DFT (PBEsol) predicts that Fe_i^{×} in CaFeOSe (Pnma, no. 62) (32-atom cell) has a calculated widest gap in the density of states around EF of 0.277 eV and a calculated occupied-unoccupied gap of 0.277 eV. Experiment gives undoped CaFeOSe (orthorhombic layered, corner-shared FeSe2O2 tetrahedra, Pnma) a band gap of 1.83 eV (single crystal, 300 K, single-crystal optical absorption).
hybrid DFT (HSE06) gives Sb substituting for Se (site 4 of 6) in a sheet of Hf4ZrS4Se6 (8.33% Sb) a calculated widest gap in the density of states around EF of 0.371 eV and a calculated occupied-unoccupied gap of 0.000 eV.
HISS gives a neutral Ga-on-Al antisite in Ga2AlN3 (C2221) (48-atom cell) a calculated widest gap in the density of states around EF of 4.626 eV and a calculated occupied-unoccupied gap of 4.626 eV. As measured, Ga2AlN3 (alloy, P63mc) has a band gap of 4.09 eV (film, photoluminescence peak).
DD-r2SCANH gives Sn substituting for Mg in MgTe (F-43m) (1 in 27) a calculated widest gap in the density of states around EF of 2.554 eV and a calculated occupied-unoccupied gap of 2.554 eV. In experiments on undoped MgTe (F-43m), the band gap is 3.5 eV (quoted in the Experimental column of Table 1).